Computed values

formula; space group; case; functional; remark; result; experiment
hexagonal ZrMoN₂; P6̄m2; -; r²SCAN; -; "unit-cell edge length a 3.640 Å; length of lattice vector c 4.466 Å"; -
orthorhombic Cs₄AgAu₃O₄; Fmm2; -; PBEsol; -; m_e* 0.32 m_0; -
rhombohedral ordered In₀.₅Al₁.₅O₃; R3; tin dopant on an indium site, 1 in every 4 substituted; PBEsol; -; "unit-cell edge length a 4.981 Å; length of lattice vector c 13.32 Å; average nearest-neighbor distance at the 6-coordinate dopant site 2.219 Å; ΔV_atom/V_atom 0.650 %"; -
orthorhombic Na₂AgSb; Cmcm; -; PBE; -; "unit-cell edge length a 9.329 Å; unit-cell parameter b 7.881 Å; length of lattice vector c 5.843 Å; density 4.261 g/cm^3; mean NN distance 2.963 Å; avg. distance from Sb to its 2 NNs 2.727 Å"; a = 9.292, b = 7.903, c = 5.773 Å (on the paper's own axes)
triclinic ordered KLi₄Ta₀.₅Nb₀.₅O₅; P1; -; LDA; -; atomic volume 10.2 A^3/atom; -
cubic InN; F4̄3m; -; PBEsol; doubtful; "isotropic shear modulus μ (Hill approximation) 49.03 GPa; modulus of elasticity (Hill average) 131.2 GPa; elastic stiffness coefficient c11 168.9 GPa; elastic stiffness coefficient c12 118.0 GPa; elastic stiffness coefficient c44 75.86 GPa; ν (Hill average) 0.338"; -
monoclinic CaCd₂C₃N₆; C2/m; (0 1 0) surface plane, thickness t = 16.0 Å; PBE0@PBE; -; EA 1.99 eV; -
B2 ScRh; -; (1 1 0) surface plane, thickness t = 6.8 Å; PBEsol; doubtful; vacuum work function 4.11 eV; -
PbZnS2; P63mc; neutral Pb vacancy, 32-atom cell; LDA; -; "net spin magnetic moment per cell 0.001 Bohr magnetons; largest single-site spin moment (m_max) 0.000 Bohr magnetons"; -
Li4Sc2TaNbS8; C2/m; -; PBE; -; formation enthalpy -1.42 eV/atom; -
trigonal La₂O₂Se; P3̄m1; neutral vacancy on the lanthanum sublattice, pure-element reservoirs, 30-atom supercell; MACE-MPA-0 (machine-learned potential); -; formation enthalpy 8.96 eV; -
monoclinic ordered BiSbSe₀.₂₅S₁.₂₅Te₁.₅; Pm; -; PET-OMAD-S+D3(BJ) (machine-learned potential); -; incompressibility 48 GPa; -